Simulation summary

DFT (PBEsol) gives a Ti-on-Mn substitution (Ti(Mn)) in Al1 Co2 Mn1 [Fm-3m, no. 225] (1 out of 8) a unit cell dimension a of 5.643 Å, a doped-site bond distance d_avg, averaged over the 8 nearest neighbours of 2.456 Å and a change in cell volume per atom of 0.985 %.
DFT (r2SCAN) predicts that a Pt-on-Au substitution (Pt(Au)) (6-fold site) in Au1 In2 Ni2 [P3m1, no. 156] (1 out of 6) has a unit cell dimension a of 4.296 Å, a unit-cell parameter c of 10.54 Å, a doped-site bond distance d_avg, averaged over the 6 nearest neighbours of 2.577 Å and a change in cell volume per atom of -0.596 %.
DFT (r2SCAN) gives Hg1 S2 Se1 Zn2 [P3m1, no. 156] a unit cell dimension a of 3.972 Å and a unit-cell parameter c of 19.89 Å.
DFT (r2SCAN) predicts that LaScP [I4/mmm] has a unit cell dimension a of 4.238 Å and a unit-cell parameter c of 15.82 Å.
DFT (r2SCAN) gives Ca2 Ir3 V1 [P6₃/mmc, no. 194] a unit cell dimension a of 5.535 Å, a unit-cell parameter c of 7.917 Å, a crystal density of 11.19 g cm⁻³, an average nearest-neighbour interatomic distance of 2.666 Å and a shortest interatomic distance of 2.561 Å.
DFT (r2SCAN) gives a Fe-on-Ni substitution (Fe(Ni)) (site 2 of 3) in Al1 Ni1 [P3m1, no. 156] (x_Fe = 8.33%) a unit cell dimension a of 2.712 Å, a unit-cell parameter c of 11.81 Å, a doped-site bond distance d_avg, averaged over the 12 nearest neighbours of 2.608 Å and a change in cell volume per atom of 0.762 %.
DFT (PBEsol) predicts that Ba2HoTaO6 [I4/m] has a unit cell dimension a of 5.912 Å, a unit-cell parameter c of 8.439 Å, a crystal density of 8.067 g cm⁻³, an average nearest-neighbour interatomic distance of 2.175 Å and a shortest interatomic distance of 1.994 Å.
DFT (r2SCAN) predicts that a Pt-on-Ni substitution (Pt(Ni)) (next to 8 Ni and 4 Si) in Ni6 Si1 V1 [P4/mmm, no. 123] (x_Pt = 4.17%) has a unit cell dimension a of 3.512 Å, a unit-cell parameter c of 7.026 Å, a doped-site bond distance d_avg, averaged over the 12 nearest neighbours of 2.538 Å and a change in cell volume per atom of 1.861 %.
DFT (r2SCAN) gives SrAu3Sn2 [C2/m] a unit cell dimension a of 17.13 Å, a length of lattice vector b of 4.863 Å, a unit-cell parameter c of 6.861 Å, a crystal density of 10.94 g cm⁻³, an average nearest-neighbour interatomic distance of 2.826 Å and a β angle of the conventional unit cell of 103.3 deg.
DFT (r2SCAN) gives Ir substituting for Ga in L12 Fe3Ga [Pm-3m] (1 in 8) a unit cell dimension a of 3.653 Å, a doped-site bond distance d_avg, averaged over the 12 nearest neighbours of 2.614 Å and a change in cell volume per atom of 1.136 %.
DFT (r2SCAN) predicts that Cl8 K1 Pb2 Rb2 [P-1, no. 2] has a unit cell dimension a of 8.635 Å, a length of lattice vector b of 9.056 Å, a unit-cell parameter c of 9.305 Å, a crystal density of 2.768 g cm⁻³, an average nearest-neighbour interatomic distance of 2.859 Å and a mean Pb–neighbor distance (6 nearest neighbors) of 2.830 Å.
rev-vdW-DF2 predicts that Be on a lattice site (Be(Se)) in Se [P3₁21, no. 152] (x_Be = 3.7%) has a unit cell dimension a of 4.169 Å, a unit-cell parameter c of 5.094 Å, a doped-site bond distance d_avg, averaged over the 2 nearest neighbours of 2.080 Å and a change in cell volume per atom of 1.342 %.
DFT (r2SCAN) gives a Mg-on-Al substitution (Mg(Al)) (site 4 of 5) in Al5 As6 Ga3 P2 [R3m, no. 160] (1 out of 15) a unit cell dimension a of 3.976 Å, a unit-cell parameter c of 78.34 Å, a doped-site bond distance d_avg, averaged over the 4 nearest neighbours of 2.549 Å and a change in cell volume per atom of 0.608 %.
DFT (PBEsol) gives Co3NiCu3 [Fmm2] a unit cell dimension a of 3.508 Å, a length of lattice vector b of 3.509 Å, a unit-cell parameter c of 24.55 Å, a crystal density of 9.367 g cm⁻³, an average nearest-neighbour interatomic distance of 2.431 Å and a mean Co–neighbor distance (12 nearest neighbors) of 2.462 Å.
DFT (r2SCAN) gives a Co-on-Pt substitution (Co(Pt)) in Nb1 Pt1 Si1 [Pnma, no. 62] (x_Co = 12.5%) a unit cell dimension a of 6.442 Å, a length of lattice vector b of 3.790 Å, a unit-cell parameter c of 7.341 Å, a doped-site bond distance d_avg, averaged over the 4 nearest neighbours of 2.342 Å and a change in cell volume per atom of -1.655 %.
hybrid DFT (HSE06) gives RbKI2O6 [Pm] a unit cell dimension a of 4.518 Å, a length of lattice vector b of 6.377 Å and a unit-cell parameter c of 6.490 Å.
DFT (r2SCAN) predicts that a Mo-on-vanadium substitution (Mo(V)) in A15 V₃Ni (1 out of 24) has a unit cell dimension a of 4.646 Å, a doped-site bond distance d_avg, averaged over the 14 nearest neighbours of 2.720 Å and a change in cell volume per atom of 0.700 %.
DFT (r2SCAN) predicts that Cu1 Ga1 Rh1 Ta1 [F-43m, no. 216] has a unit cell dimension a of 6.124 Å, a crystal density of 12.07 g cm⁻³, an average nearest-neighbour interatomic distance of 2.652 Å and a shortest interatomic distance of 2.652 Å.
DFT (r2SCAN) predicts that Au3 Y4 Zn1 [Pmm2, no. 25] has a unit cell dimension a of 3.729 Å, a length of lattice vector b of 4.603 Å and a unit-cell parameter c of 11.05 Å.
DFT (r2SCAN) predicts that ordered Pt₂Ge₀.₅Si₀.₅ [P4/mmm, no. 123] has a unit cell dimension a of 3.950 Å and a unit-cell parameter c of 6.176 Å.
hybrid DFT (HSE06) predicts that a Sb-on-Pb substitution (Sb(Pb)) (site 3 of 3) in Hf3 O12 Pb4 Ti1 [Pm, no. 6] (1 out of 8) has a unit cell dimension a of 4.143 Å, a length of lattice vector b of 11.62 Å, a unit-cell parameter c of 5.882 Å, a doped-site bond distance d_avg, averaged over the 3 nearest neighbours of 2.009 Å and a change in cell volume per atom of 1.359 %.
DFT (PBEsol) gives a Si-on-Al substitution (Si(Al)) (next to 4 Sb) in Al1 As1 In2 Sb2 [P3m1, no. 156] (x_Si = 25%) a unit cell dimension a of 4.442 Å, a unit-cell parameter c of 21.43 Å, a doped-site bond distance d_avg, averaged over the 4 nearest neighbours of 2.628 Å and a change in cell volume per atom of -0.051 %.
DFT (PBEsol) predicts that B1 C4 Cu1 N4 [P-43m, no. 215] has a unit cell dimension a of 5.370 Å. Measurements on B1 C4 Cu1 N4 (P-43m) find a = 5.431 Å (X-ray diffraction).
DFT (r2SCAN) gives B1 Cs3 P2 [C2/c, no. 15] a unit cell dimension a of 9.872 Å, a length of lattice vector b of 9.734 Å and a unit-cell parameter c of 9.923 Å. In the lab, it shows a = 9.834, b = 9.674, c = 9.859 Å (on the paper's own axes).